First-principles data

[r2SCAN+U and HSE06] Cs2H4O20P6U3 (No. 12) (remark: has imaginary modes): electronic part of the relative permittivity (εel) = 2.73, RI = 1.65, birefringence δ = 0.081, below-gap reflectance = 0.060, electronic contribution to the polarizability = 48.1 Å³ per formula unit, highest polar LO phonon frequency = 2472 cm^-1
[HSE] CaFe3O12Ti4 (No. 204): electronic part of the relative permittivity (εel) = 5.78, RI = 2.40, birefringence δ = 0.000, below-gap reflectance = 0.170, electronic contribution to the polarizability = 30.7 Å³ per formula unit
[r²SCAN] CsNaO3Ti (No. 63): electronic part of the relative permittivity (εel) = 3.41, ionic dielectric constant ε_ion = 7.29, RI = 1.85, birefringence δ = 0.211, below-gap reflectance = 0.089, electronic contribution to the polarizability = 10.1 Å³ per formula unit
[HSE] O4SmV (No. 141): electronic part of the relative permittivity (εel) = 3.75, RI = 1.94, birefringence δ = 0.187, below-gap reflectance = 0.102, electronic contribution to the polarizability = 9.62 Å³ per formula unit
[r²SCAN] kyanite-type Al2GeO5: electronic part of the relative permittivity (εel) = 3.16, ionic dielectric constant ε_ion = 5.46, RI = 1.78, birefringence δ = 0.010, below-gap reflectance = 0.078, electronic contribution to the polarizability = 7.74 Å³ per formula unit
[HSE] Ca2N5TaW (No. 36): electronic part of the relative permittivity (εel) = 6.42, RI = 2.53, birefringence δ = 0.484, below-gap reflectance = 0.188, electronic contribution to the polarizability = 18.5 Å³ per formula unit
[r²SCAN] Na2ZrSe3 (C2/m): electronic part of the relative permittivity (εel) = 6.51, ionic dielectric constant ε_ion = 13.2, RI = 2.55, birefringence δ = 0.438, below-gap reflectance = 0.191, electronic contribution to the polarizability = 22.2 Å³ per formula unit
[r2SCAN and r2SCAN+rVV10] GeS (No. 63) (remark: has imaginary modes): electronic part of the relative permittivity (εel) = 19.2, RI = 4.38, birefringence δ = 1.860, below-gap reflectance = 0.395, electronic contribution to the polarizability = 8.22 Å³ per formula unit, highest polar LO phonon frequency = 338 cm^-1 [expt.: GeS (Pnma): electronic permittivity = 14.8 (along c), refractive index = 3.267 (at 589 nm)]
[r²SCAN] YZrO3 (C2): electronic part of the relative permittivity (εel) = 6.65, ionic dielectric constant ε_ion = 16.6, RI = 2.58, birefringence δ = 0.142, below-gap reflectance = 0.195, electronic contribution to the polarizability = 10.8 Å³ per formula unit
[r²SCAN] L21 AlFe2Ta: electronic part of the relative permittivity (εel) = 27.4, ionic dielectric constant ε_ion = 21.4, RI = 5.24, birefringence δ = 0.000, below-gap reflectance = 0.462, electronic contribution to the polarizability = 10.8 Å³ per formula unit
[r2SCAN and r2SCAN+rVV10] BrNO3 (No. 19): electronic part of the relative permittivity (εel) = 3.52, ionic dielectric constant ε_ion = 10.2, RI = 1.88, birefringence δ = 0.870, below-gap reflectance = 0.093, electronic contribution to the polarizability = 8.32 Å³ per formula unit
[r²SCAN] AgGa5S8 (No. 111): electronic part of the relative permittivity (εel) = 5.63, ionic dielectric constant ε_ion = 3.19, RI = 2.37, birefringence δ = 0.003, below-gap reflectance = 0.166, electronic contribution to the polarizability = 44.3 Å³ per formula unit
[HSE] IrO6Sc2 (No. 136): electronic part of the relative permittivity (εel) = 6.55, RI = 2.56, birefringence δ = 0.008, below-gap reflectance = 0.192, electronic contribution to the polarizability = 16.3 Å³ per formula unit
[r²SCAN] O11Se2V2 (No. 15): electronic part of the relative permittivity (εel) = 4.10, ionic dielectric constant ε_ion = 8.69, RI = 2.02, birefringence δ = 0.297, below-gap reflectance = 0.115, electronic contribution to the polarizability = 23.7 Å³ per formula unit
[HSE] Ca2P2Se6 (No. 14): electronic part of the relative permittivity (εel) = 5.86, RI = 2.42, birefringence δ = 0.050, below-gap reflectance = 0.173, electronic contribution to the polarizability = 37.4 Å³ per formula unit
[r²SCAN] Bi4O4Se3 (No. 38) (remark: has imaginary modes): electronic part of the relative permittivity (εel) = 11.1, RI = 3.33, birefringence δ = 0.776, below-gap reflectance = 0.289, electronic contribution to the polarizability = 40.2 Å³ per formula unit, highest polar LO phonon frequency = 469 cm^-1
[HSE] CuLaS2 (No. 14): electronic part of the relative permittivity (εel) = 7.24, RI = 2.69, birefringence δ = 0.089, below-gap reflectance = 0.210, electronic contribution to the polarizability = 13.4 Å³ per formula unit
[HSE] Ba3F2N2Sr (No. 8): electronic part of the relative permittivity (εel) = 4.41, RI = 2.10, birefringence δ = 0.219, below-gap reflectance = 0.126, electronic contribution to the polarizability = 22.2 Å³ per formula unit
[r2SCAN+U and HSE06] Fe2O7Rb8 (No. 14): electronic part of the relative permittivity (εel) = 2.97, ionic dielectric constant ε_ion = 5.54, RI = 1.72, birefringence δ = 0.014, below-gap reflectance = 0.070, electronic contribution to the polarizability = 34.7 Å³ per formula unit
[HSE] SeO2 (Cc): electronic part of the relative permittivity (εel) = 3.34, RI = 1.83, birefringence δ = 0.199, below-gap reflectance = 0.086, electronic contribution to the polarizability = 4.85 Å³ per formula unit [expt.: SeO2 (P42/mbc): refractive index = 1.76 (at 589 nm), size of the birefringence = 0.03 (at 589 nm)]
[HSE] H5Na3Ni (No. 63): electronic part of the relative permittivity (εel) = 4.07, RI = 2.02, birefringence δ = 0.153, below-gap reflectance = 0.114, electronic contribution to the polarizability = 11.6 Å³ per formula unit
[r²SCAN] KO12P4Pr (No. 4): electronic part of the relative permittivity (εel) = 2.56, ionic dielectric constant ε_ion = 3.86, RI = 1.60, birefringence δ = 0.017, below-gap reflectance = 0.053, electronic contribution to the polarizability = 20.5 Å³ per formula unit
[r²SCAN] Al2Se6Zn3 (No. 146): electronic part of the relative permittivity (εel) = 5.79, ionic dielectric constant ε_ion = 3.00, RI = 2.41, birefringence δ = 0.029, below-gap reflectance = 0.170, electronic contribution to the polarizability = 38.7 Å³ per formula unit
[HSE] Cl3Gd2 (No. 12): electronic part of the relative permittivity (εel) = 6.43, RI = 2.54, birefringence δ = 0.628, below-gap reflectance = 0.189, electronic contribution to the polarizability = 20.4 Å³ per formula unit